Formula  Space group  Case  Theory  Remark  Result  observed
Rb3CrH6  Fm-3m  -  HSE06 hybrid DFT  -  E_form -0.24 eV atom⁻¹  -
strontium monoxide  #194  +1% (11-20) biaxial strain  SCAN  -  median of the energy distribution of optical transitions 8.876 eV  -
TaIrCoCu  #216  -  vdW-DF-cx  -  E_form -0.26 eV atom⁻¹  -
Ru2MoCrN4  #187  -  AM05  -  DOS within ~0.2 eV of EF 0.789 states/eV per atom  -
Co3Sn2S2  R-3m  -1.5% biaxial strain in the (10-10) plane, other dimensions held  vdW-DF2  -  calculated bandgap 0.00 eV  unstrained Co3Sn2S2 (R-3m): band gap 0 eV (metallic, no gap)
BaAg2Pd  Cmcm  -  PET-OMat-S (machine-learned potential)  -  wavenumber of the lowest-lying optical phonon at the Brillouin zone centre (negative if imaginary) 43.35 1/cm  -
ZrGeSi2O8  Pm  -  GW (G₀W₀@r²SCAN)  -  calculated smallest valence-to-conduction band gap at the same k-point 3.645 eV  -
Ti4AlN3  #194  +2.4% (0001) biaxial strain  DFT (PBEsol)  -  relative change in the (0001) interplanar spacing -1.359 %  -
In4Sn4Bi3Sb  P-43m  at 2 GPa  PET-OMat-S (machine-learned potential)  -  atomic volume 33.0 Å³/atom  -
Hf4AuCdC2  #187  in the Hf4AuZnC2 lattice  TPSS  -  DOS within ~0.2 eV of EF 0.518 states/eV per atom  -
diantimony tritelluride  #166  in the Pt2Te3 lattice  SCAN  doubtful  DOS within ~0.2 eV of EF 0.374 states/eV per atom  -
La2OsRhSi4  Amm2  +1% uniaxial strain along [100]  r2SCAN meta-GGA  -  DOS within ~0.2 eV of EF 0.414 states/eV per atom; energy difference ΔE with respect to the unstrained lattice 1.194 meV per atom; axial stress under uniaxial loading (tensile positive) 1.821 GPa  -
Pt3AgCd2  P4/mmm  -  GAM  -  E_form -0.21 eV atom⁻¹  -
Ti4CrN4  #87  under biaxial strain of +3.6% in the (001) plane, other dimensions fixed  r2SCAN meta-GGA  -  mean nearest-neighbor separation 2.029 angstrom; shortest bond length from Ti to its first coordination sphere 2.016 angstrom; longest center-to-vertex distance in the Ti coordination polyhedron 2.270 angstrom  -
CoCu3Al6  #156  -  mBEEF  -  E_form -0.37 eV atom⁻¹  -
Cu3Co4Ru  #8  -  DFT (PBEsol)  -  atomic volume 11.2 Å³/atom  -
Co2PtPd  #123  AFM stacking of FM (100) layers  LDA (VWN)  -  DOS within ~0.4 eV of EF 1.706 states/eV per atom; largest on-site spin moment 1.709 Bohr magnetons  -
silyl chloride  #36  -  rev-vdW-DF2  doubtful: it includes the strain energy of another functional's geometry  E_form -0.36 eV atom⁻¹  -
Pd5Cu2Sb  #139  -  OFR2  -  DOS within ~0.2 eV of EF 0.450 states/eV per atom  -
PbGeBr4  #10  -  DFT-LDA  -  E_form -1.02 eV atom⁻¹  -
RuCo4Ni  #38  -  DFT (PBEsol)  -  lattice parameter a 4.005 angstrom; b-axis length 2.506 angstrom; c lattice constant 12.99 angstrom; crystallographic density Dx 10.07 g/cm3; mean nearest-neighbor separation 2.458 angstrom  -
ZrPt4S7Se3  #156  under biaxial strain of +1.6% in the (0001) plane, other dimensions fixed  r²SCAN+rVV10  -  energy difference ΔE with respect to the unstrained lattice 7.153 meV per atom; average in-plane stress (tensile positive) 3.548 GPa  -
Cd4Sn3Se2Te5  R3m  -  r2SCAN meta-GGA  doubtful: it includes the strain energy of another functional's geometry  E_form -0.38 eV atom⁻¹  -
Y2Cu4As5  #139  -  PET-OMAD-S (machine-learned potential)  -  c44 44.94 GPa; isotropic Poisson ratio (VRH) 0.300; longitudinal wave velocity of the polycrystalline aggregate 4.660 km s⁻¹; polycrystalline shear wave velocity 2.490 km s⁻¹; elastic-constant Debye temperature TD 320.8 K  -